DFT results

HSE06 hybrid DFT gives Zr3Ta2HfN6 (P-6m2, no. 187) (lattice fixed to that of HfTa2Nb3N6) a calculated band gap of 0.00 eV.
GW (G₀W₀@HSE06) predicts that CdAgNaGeSe4 (I-4, no. 82) (+1% uniaxial strain parallel to [100]) has a calculated band gap of 2.22 eV.
HSE03 gives Sn2Ge5Pb (R3m) a calculated band gap of 0.00 eV.
As measured, unstrained ZnO (P63mc) has a band gap of 3.4 eV. HSE06 hybrid DFT gives wurtzite zinc(II) oxide (P63mc, no. 186) (sheared by +4.5% between the [1-100] and [11-20] axes) a calculated band gap of 2.45 eV.
HSEsol predicts that Ca3PBr3 (Pm-3m) (-1.5% uniaxial strain along [001]) has a calculated band gap of 2.45 eV.
HSE06 hybrid DFT predicts that Ca5B3O9F (Cm, no. 8) (-1.5% uniaxial strain parallel to [010]) has a calculated band gap of 6.06 eV.
DFT (PBEsol) predicts that GaPtZr (P63/mmc, no. 194) (-0.75% uniaxial strain parallel to [11-20]) has a calculated band gap of 0.00 eV.
HSE06 hybrid DFT predicts that SnPbK2As2 (P3m1, no. 156) has a calculated band gap of 0.58 eV.
HSE12 predicts that Al2ZnCuAu2Ti2 (P-4m2, no. 115) has a calculated band gap of 0.00 eV.
HSE06 hybrid DFT gives VGeO4 (I-4, no. 82) (-1% uniaxial strain parallel to [001]) a calculated band gap of 2.73 eV.
DD-r2SCANH gives In3Cd3P3Se2S (Cm, no. 8) (P = 0.5 GPa) a calculated band gap of 1.72 eV.
vdW-DF-cx predicts that CdB2 (P6/mmm, no. 191) has a calculated band gap of 0.00 eV.